Calculated properties

Formula & Space group & System & Method & Remark & Result & expt. \\
\hline
intermetallic Fe$_{2}$Ni & Cmme & - & MACE-MPA-0 (machine-learned potential) & - & Hill-averaged shear modulus G$_{H}$ 60.54 GPa; E$_{VRH}$ 164.5 GPa; Poisson's ratio from the Hill-averaged bulk and shear moduli 0.358; longitudinal sound speed in the polycrystalline material 5.827 km/s; v$_{t}$ (polycrystal) 2.736 km/s; Debye temperature (elastic) 404.3 K & Fe2Ni (alloy, Fm-3m): Debye temperature 372.7 K (from elastic constants, from ultrasonic elastic constants at 298 K) \\
SrAuSi3 & I4mm & +2.25% biaxial strain in the (001) plane, other dimensions held & DFT-PBEsol & - & mean density of states in a window of roughly ±0.2 eV centred on E$_{F}$ 0.279 states/eV per atom; average of the two in-plane principal stresses (tension taken as positive) 4.106 GPa & - \\
1T-tin(IV) selenide & P$\bar{3}$m1 & -2.25% [0001] uniaxial strain & PBE+D3(BJ) & without LO-TO splitting & ω$_{max}$(Γ) 238 cm^-1 & - \\
intermetallic TiIn & P4/mmm & - & DFT-PBE & - & mean density of states in a window of roughly ±0.2 eV centred on E$_{F}$ 0.859 states/eV per atom; mean magnitude of the group velocity on the Fermi surface 3.505 10⁵ m/s; E − E(CuPt-type) -150.8 meV per atom & - \\